DFT results

GGA-PBE gives a 2D slab of HfVSe<sub>2</sub>Te<sub>2</sub> (on the lattice of HfTaSe2Te2) (remark: doubtful) an E<sub>vac</sub> − E<sub>F</sub> of 4.91 eV. GGA-PBEsol gives PdNiGe (P6<sub>3</sub>/mmc) a mean atomic volume of 13.2 Å³ per atom. r2SCAN+D3(BJ)-ATM gives Li3LaBi2 (P-3m1) (+2% biaxial strain in the (0001) plane) a mean atomic volume of 24.8 Å³ per atom. Measurements on unstrained Li3LaBi2 (P-3m1) find a volume of 24.06 Å³/atom (200 K, diffraction). LDA (VWN) gives Fe<sub>2</sub>CoCu (P2/m) (+2.4% biaxial strain in the (001) plane) a magnetization M of 1.67 Bohr magnetons per atom. GFN1-xTB (tight binding) predicts that GeSi<sub>2</sub> (P-3m1) (+1% biaxial strain in the (0001) plane) has an average electron effective mass of 0.32 m₀. GGA-PBE predicts that Pt<sub>2</sub>Ge (P6<sub>3</sub>/mmc) (remark: doubtful: the k-mesh, or the interpolation on it, may be too coarse) has a density of states N(E) averaged over approximately E<sub>F</sub> ± 0.2 eV of 0.575 states/eV per atom. GGA-PBE predicts that YRu<sub>3</sub>Si<sub>2</sub> (P6/mmm) (remark: doubtful) has a density of states N(E) averaged over approximately E<sub>F</sub> ± 0.2 eV of 0.805 states/eV per atom. r2SCAN+D3(BJ) predicts that SnSSe (P3m1) (+2.4% biaxial strain in the (0001) plane, other dimensions held) has a calculated band gap E<sub>g</sub> of 0.84 eV. In the lab, SnSSe (alloy, P-3m1) shows a band gap of 1.59 eV (nanostructure, diffuse reflectance). MACE-MPA-0 (machine-learned potential) gives Zn<sub>4</sub>GeS<sub>6</sub> (Cc) a bulk modulus of 47 GPa. GGA-PBEsol gives Sc<sub>2</sub>In<sub>3</sub>Ga<sub>3</sub>O<sub>12</sub> (R3) an average electron effective mass of 0.28 m₀. rev-vdW-DF2 predicts that MoCoNi<sub>2</sub> (Pmmm) (remark: not the ground state) has a magnetization M of 0.00 Bohr magnetons per atom. PBE+D3(BJ) predicts that MoSSe (P-3m1) (+3% uniaxial strain along [0001]) has a cell parameter a of 3.208 angstrom, a unit cell dimension c of 12.78 angstrom, a theoretical density of 6.032 g/cm³, an average nearest-neighbor distance of 2.446 angstrom, a shortest Mo nearest-neighbour distance of 2.406 angstrom and a longest Mo bond length in the first coordination shell of 2.525 angstrom.